## Na2HgO2, (110)-oriented film, about 7 Å thick, with Cu for the outermost Hg
GGA-PBE results
largest local spin magnetic moment μ_spin: 0.381 Bohr magnetons

## ordered GaTe0.5Se0.5 (space group P-3m1, trigonal), free-standing 2D crystal, 3 layers
HSE06@PBE results
computed bandgap energy: 1.42 eV
measured: GaTe0.5Se0.5 (alloy, monoclinic, C2/m): band gap = 1.8 eV (nanostructure, photoluminescence)